DFT results

| formula | space group | case | functional | remark | result | observed |
|---|---|---|---|---|---|---|
| CuO | P42/mmc | (101) surface, 15.1 Å film | DFT (LDA) | - | work function Φ 5.79 eV | CuO (C2/c): work function = 5.34 eV (photoelectric threshold of semiconductor, surface possibly not fully clean) |
| hexagonal SiSn (0001) | P-6m2 | 14.1 Å thick hydrogen-passivated film | r²SCAN+rVV10 | - | ionization potential 4.58 eV | - |
| Pt3Pd2 | R-3m | (10-11) surface, 9.5 Å film | DFT-PBE | doubtful: it includes the strain energy of another functional's geometry | surface formation energy 1.75 J m⁻² | - |
| cubic ZrNi5 | F-43m | neutral Zr_Ni (16-fold site), in the zirconium-rich limit, using a cell of 24 atoms | DFT (r2SCAN) | doubtful: it includes the strain energy of another functional's geometry | defect formation enthalpy ΔHf -0.96 eV | - |
| Sb4S3Te3 | - | I_Te (site 1 of 3) in a sheet, on 1 of 6 sublattice sites | hybrid DFT (HSE06) | doubtful | total spin magnetic moment of the cell 0.000 Bohr magnetons; highest spin magnetic moment among all atomic sites 0.000 Bohr magnetons | - |
| Ti4FeCo3 | Im-3m | - | DFT (r2SCAN) | - | density of states within about 0.4 eV of the Fermi energy 0.536 states/eV per atom; degree of spin polarisation around EF 56.66 %; highest spin magnetic moment among all atomic sites 1.506 Bohr magnetons | - |
| rhombohedral CdHgZn3S5 | R3m | - | DFT-PBEsol | - | directionally averaged hole effective mass (harmonic mean) 0.389 m_e; Voigt–Reuss–Hill shear modulus 23.63 GPa; Young's modulus (Voigt–Reuss–Hill average) 63.62 GPa; C11 99.15 GPa; C12 53.06 GPa | - |
| MoVS4 | P-3m1 | - | PBE+D3(BJ) | - | length of lattice vector a 3.144 Å; length of lattice vector c 23.65 Å | - |
| YScAl2N4 | R-3m | C substituting for N (next to 3 Al and 3 Y), 1 in 16 | DFT-PBE | doubtful | total spin magnetic moment of the cell 0.436 Bohr magnetons; highest spin magnetic moment among all atomic sites 0.218 Bohr magnetons | - |
| HgZnSeTe | R3m | (11-20) surface, 6.5 Å film | DFT-PBEsol | - | electron affinity 4.27 eV | - |
| orthorhombic Rb2AgSb | Cmcm | - | DFT (r2SCAN) | - | calculated largest energy gap near the Fermi level 1.500 eV; calculated occupied-unoccupied gap 1.500 eV | - |
| MnNiAl2 | P4/mmm | (110) surface, 4.0 Å film | DFT-PBE | - | work function Φ 4.52 eV | - |
| orthorhombic Li3NbS2Te2 | Cmm2 | neutral S_Te, 32 atoms/cell | optB88-vdW | - | calculated largest energy gap near the Fermi level 1.151 eV; calculated occupied-unoccupied gap 1.151 eV | - |
| vacancy-ordered double perovskite K2PtBr6 | Fm-3m | (111) surface, 6.1 Å film | HSE06@PBE | - | electron affinity 4.53 eV | - |
| Ge4SSe2Te | Pm | Sb substituting for Te, 1 in 4 | r²SCAN+rVV10 | - | calculated largest energy gap near the Fermi level 0.417 eV; calculated occupied-unoccupied gap 0.000 eV | - |
| trigonal BaSr2Sn3O9 | P-3m1 | - | DFT-PBE | - | electron effective mass 0.17 m_e | - |
| orthorhombic C | Fmmm | - | rev-vdW-DF2 | - | calculated energy band gap 0.00 eV | C (diamond II, Fd-3m): band gap = 5.47 eV |
| trigonal ReSSe | P-3m1 | - | optB88-vdW | - | density of states within about 0.2 eV of the Fermi energy 0.678 states/eV per atom | - |
| monoclinic WMoS2Se2 | Cm | - | DFT-PBEsol | doubtful | electron effective mass 0.59 m_e | - |
| Li3Bi | - | thin (0001)-oriented layer, thickness of about 8 Å, with substitution of the outermost Li by K | DFT (r2SCAN) | - | work function Φ 1.84 eV | - |
| zinc-blende BN (110) | - | 11.5 Å thick | DFT (LDA) | - | ionization potential 6.92 eV | - |
| Hf3SnSe2S6 | - | neutral V_S (next to 2 Hf and 1 Sn) in a sheet, 36 atoms/cell | hybrid DFT (HSE06) | - | calculated largest energy gap near the Fermi level 1.137 eV; calculated occupied-unoccupied gap 1.137 eV | - |
| orthorhombic MoPt2 (001) | Immm | 12.4 Å thick | optB88-vdW | - | work function Φ 5.71 eV | - |
| monoclinic In2AlPAs2 (010) | Cm | 4.2 Å thick | PBEsol+D3(BJ) | - | calculated minimum direct band gap 1.907 eV | - |
| TiO2 | P6222 | - | DFT-PBEsol | - | enthalpy of formation -3.04 eV atom⁻¹ | TiO2 (phase not stated): formation enthalpy = -944.7 kJ/mol, or -3.264 eV/atom (298 K) |
| MgCr2O4 | I41/amd | - | DFT-PBE | - | highest spin magnetic moment among all atomic sites 3.011 Bohr magnetons | ordered moment = 1.94 μB (for Cr, neutron diffraction) |
| tetragonal CsKF2 (110) | P4/mmm | 5.7 Å thick | WC | doubtful: it includes the strain energy of another functional's geometry | surface formation energy 0.10 J m⁻² | - |
| trigonal Ba3P | P-31m | Sr_Ba, on 1 of 18 sublattice sites | DFT-PBEsol | - | substitution energy 0.01 eV | - |
| Hf5ZrN6 | P2/m | neutral O interstitial, 24-atom cell, from the pure elements | r²SCAN+rVV10 | doubtful: it includes the strain energy of another functional's geometry | defect formation enthalpy ΔHf -0.44 eV | - |
| monoclinic Zr2SnPtS8 | C2/m | - | HSE06@PBE | - | calculated energy band gap 1.52 eV | - |
| Al3As2Bi | I-4m2 | (100) surface, 6.2 Å film | DFT-PBEsol | - | surface formation energy 0.66 J m⁻² | - |
| orthorhombic Ta3Ge4Si2 | C222 | - | SevenNet-l3i5 (machine-learned potential) | - | mean atomic volume 15.9 A^3/atom | - |